Calculated properties

| Crystal | Symmetry | Case | Method | Remark | Result | experiment |
|---|---|---|---|---|---|---|
| Cu2HgSnS4 | I-4 | - | HISS | - | calculated smallest valence-to-conduction band gap at the same k-point 1.064 eV | Cu2HgSnS4 (I-42m): band gap 0.83 eV (powder, UV/Vis/NIR diffuse reflectance) |
| RaAlO6I | P312 | - | r2SCAN+D4 | - | effective mass of electrons 0.54 m0 | - |
| Sr$_4$CdHgAs$_4$ | #8 | -1% biaxial strain in the (001) plane | DFT (r2SCAN) | - | wavenumber of the lowest-lying optical phonon at the Brillouin zone centre (negative if imaginary) 47.34 cm-1 | - |
| Y$_2$Ni$_2$Te | #187 | - | HSE12s | - | calculated band gap 0.0 eV | - |
| Nb3Ru | Fm-3m | at 15 GPa | hybrid DFT (HSE06) | - | atomic volume 15 Å3/atom | - |
| Mg$_4$SnSe$_2$Te$_3$ | #160 | -2% biaxial strain in the (0001) plane | PET-OMat-S (machine-learned potential) | without LO-TO splitting | highest optical phonon frequency at Γ 286 cm-1 | - |
| HgInCl | #216 | - | DFT (PBEsol) | - | E$_{form}$ -0.4 eV per atom | - |
| In$_3$Ga$_2$P$_3$Sb$_2$ | #160 | +2% uniaxial strain along [1-100] | DFT (r2SCAN) | - | lattice constant a 4.283 Å; lattice constant c 52.25 Å; density 4.989 g/cm^3; ⟨d$_{NN}$⟩ 2.533 Å; minimum distance from P to its nearest neighbors 2.368 Å; largest P–ligand distance in the first coordination shell 2.596 Å | - |
| SrPbSe$_2$ | #166 | on the lattice of CaPbSe2 | rMGGAC | - | calculated smallest valence-to-conduction band gap at the same k-point 2.212 eV | - |
| CuAlCl$_4$ | #5 | - | DFT (r2SCAN) | - | ε$_s$ 4 | - |
| HgBe$_3$S$_2$Se$_2$ | #25 | -1.6% biaxial strain in the (001) plane | MACE-MPA-0 (machine-learned potential) | - | energy relative to the unstrained structure 3.101 meV/atom; average in-plane stress (σ$_{xx}$ + σ$_{yy}$)/2 (tensile > 0) -1.684 GPa | - |
| Hg$_3$Ga$_3$TeSe$_2$I$_3$ | #157 | - | PET-MAD-S 1.6+D3(BJ) (machine-learned potential) | - | bulk modulus 25 GPa | - |
| MnHfBr$_6$ | #148 | - | DFT (r2SCAN) | - | net magnetization 0.0 μ_B/atom | - |
| Hf$_2$Ge | #140 | -3% biaxial strain in the (001) plane, other dimensions held | PET-OMat-S (machine-learned potential) | - | wavenumber of the lowest-lying optical phonon at the Brillouin zone centre (negative if imaginary) 95.11 cm-1 | - |
| CuAgS$_2$C$_2$O$_6$F$_6$ | #146 | - | HSE06+D3(BJ) | - | atomic volume 14 Å3/atom | - |
| HfW$_3$Se$_7$Te | #156 | - | r2SCAN+D3(BJ) | - | atomic volume 22 Å3/atom | - |
| Sr$_2$LaTaO$_6$ | #12 | - | MACE-MPA-0 (machine-learned potential) | - | bulk modulus 121 GPa | - |
| Nb$_4$Ta$_3$Mo$_2$ | #164 | - | MACE-MPA-0 (machine-learned potential) | - | E$_{form}$ 0.0 eV per atom | - |
| Eu$_2$FeH$_6$ | #225 | +1% biaxial strain in the (001) plane, other dimensions held | DFT (PBEsol) | without LO-TO splitting | highest optical phonon frequency at Γ 1601 cm-1 | - |
| Mg$_2$Al$_2$S$_2$Se$_3$ | #164 | - | r2SCAN+D3(BJ) | - | atomic volume 22 Å3/atom | - |
| KCuI$_2$ | #122 | - | HSE12+SOC | - | calculated band gap 3.1 eV | - |
| Zn$_3$CdBi$_2$P$_2$N$_8$ | #1 | - | HISS | - | calculated band gap 2.6 eV | - |
| Sc$_3$CoAl$_3$Si$_2$ | #189 | - | DFT (r2SCAN) | - | near-Fermi-level density of states (DOS, window half-width ≈ 0.4 eV) 0.322 states/eV per atom; maximum zone-centre phonon frequency ω$_{max}$ of the modelled cell 389.0 cm-1 | - |
| SrGaBS$_4$ | #125 | - | DFT (r2SCAN) | - | ε$_s$ 8 | - |